Calculations on AuRhS2 (#13) with DFT-HSE06 yield a calculated minimum direct band gap of 1.025 eV and a hole effective mass (harmonic mean over directions) of 0.320 m_e.
Calculations on C12H10N2Te2 (#1) (at 3 GPa) with HSE06+D3(BJ) yield a calculated minimum direct band gap of 2.286 eV.
With PET-OMat-S (machine-learned potential), we obtain for NbPt6Zn (#65) a bulk modulus B_0 of 217 GPa.
With MS1, we obtain for BaO3Sn2 (#15) (at 2 GPa) a calculated minimum direct band gap of 1.679 eV.
Calculations on CdHgS4Sn2 (#121) with DFT-r2SCAN yield a D_calc of 4.746 g cm⁻³, a mean nearest-neighbor separation of 2.627 Å, an a of 6.096 Å, a lattice parameter c of 12.78 Å and an average distance from the Sn site to its 4 nearest neighbors of 2.793 Å.
Calculations on PtTe2O6F2 (P-3) with N12 yield a density of states within about 0.4 eV of the Fermi energy of 0.422 states/eV per atom.
With AM05, we obtain for BiNiPt6 (#123) a calculated band gap of 0.00 eV.
Calculations on FeMnMoZn (#216) ((001) in-plane biaxial strain of -4.5%) with PBEsol+DMFT yield a largest long-lived d-shell local moment in the paramagnetic state of 1.317 μB, a max. d-shell μ_inst of 2.334 μB and a quasiparticle mass enhancement of 2.196.
With RPA@r2SCAN, we obtain for B2GaNSb2 (#156) a formation energy from the elements of 0.12 eV per atom.
Calculations on TmCuGe (P63mc) with SevenNet-l3i5 (machine-learned potential) yield a lowest q = 0 optical phonon frequency ν_opt (minus sign if imaginary) of 77.78 cm-1.
With DFT-r2SCAN, we obtain for Ca2AgAuAs2 (Amm2) a mean atomic volume of 22.4 Å3/atom.
Calculations on Co7CuN2 (P4/mmm) with DFT-r2SCAN yield a formation energy from the elements of 0.03 eV per atom.
With DFT-r2SCAN, we obtain for Ca2S2Se2Sn (#139) a density of states within about 0.2 eV of the Fermi energy of 0.221 states/eV per atom.
With DFT-HSE06, we obtain for In2S3Sn3Te3 (#160) a calculated band gap of 0.00 eV.
With DFT-HSE06, we obtain for BrCl4Cs2IPt (#107) a calculated minimum direct band gap of 2.377 eV.
With MACE-MPA-0 (machine-learned potential), we obtain for RuPtCuAl6 (P4mm) a mean atomic volume of 17.0 Å3/atom.
With TASK, we obtain for ordered In0.5Al0.5As (#156) ((11-20) in-plane biaxial strain of -1%) a calculated band gap of 1.85 eV.
Calculations on Fe3GaN (#63) (biaxially strained by +1.5% in the (001) plane, cell otherwise fixed) with DFT-r2SCAN yield a total magnetic moment per atom of 1.42 Bohr magnetons per atom.
Calculations on Cd2CoPtN (P4/mmm) with DFT-PBEsol yield a lowest q = 0 optical phonon frequency ν_opt (minus sign if imaginary) of -51.35 cm-1.
With r2SCAN+D3(BJ), we obtain for S2V (#187) a total magnetic moment per atom of 0.32 Bohr magnetons per atom.
Calculations on GaMn3 (#25) (at 4 GPa) with PET-OMat-S (machine-learned potential) yield a mean atomic volume of 11.9 Å3/atom.
Calculations on EuPo (#225) with DFT-HSE06 yield a mean atomic volume of 38.5 Å3/atom. When it is measured, the volume is 37.93 Å³/atom (diffraction).
With DFT-r2SCAN, we obtain for Co6Ge2NiSi2 (#156) a density of states within about 0.4 eV of the Fermi energy of 0.637 states/eV per atom, a spin polarization around the Fermi energy of -32.69 % and a maximum local spin moment of 1.925 μB.
With r2SCAN-L, we obtain for AgHg3Nb6 (#38) (remark: doubtful: it includes the strain energy of another functional's geometry) a formation energy from the elements of 0.17 eV per atom.
With DFT-HSE06, we obtain for Co3IrNa4Te8 (#166) (remark: doubtful) a calculated minimum direct band gap of 0.340 eV.
Calculations on InSO3H (P-1) with optB86b-vdW (remark: doubtful) yield a hole effective mass (harmonic mean over directions) of 1.870 m_e.
With HSEsol, we obtain for Cs3K2P2Rb (#156) a calculated band gap of 0.62 eV.
Calculations on Ga4P3N (Pm-3m) with PET-OMat-S (machine-learned potential) yield a longitudinal sound velocity v_l (polycrystalline) of 5.626 km/s, a transverse acoustic velocity v_T in polycrystalline form of 2.912 km/s and an elastic-constant Debye temperature T_D of 389.4 K.
With HSE12s, we obtain for B4Nb3 (#71) ((100) in-plane biaxial strain of +2%) an E(ε) − E(0) of 16.53 meV atom⁻¹ and an average in-plane stress (σ_xx + σ_yy)/2 (tensile > 0) of 12.25 GPa.
Calculations on SnF3Br (Pmmn) with HSE06+D3(BJ) yield a calculated band gap of 3.51 eV.
Calculations on AlGa3Se3Te (#156) (at 2 GPa) with DFT (LDA) yield a calculated minimum direct band gap of 0.477 eV.
Calculations on Co4GePtSi4V2 (#107) (at 2.5 GPa) with DFT-PBEsol yield a mean atomic volume of 11.4 Å3/atom.